| Formula | Symmetry | Theory | Result | experiment |
|---|---|---|---|---|
| LiNbO3-type MnSnO₃ | - | PET-OMat-S (machine-learned potential) | V/N 12.3 Å³/atom | MnSnO3 (R-3): volume = 12.02 Å³/atom (diffraction) |
| Ga5PAs3Sb | R3m | SevenNet-l3i5 (machine-learned potential) | lowest zone-center optical phonon frequency (negative if imaginary) 38.36 1/cm | - |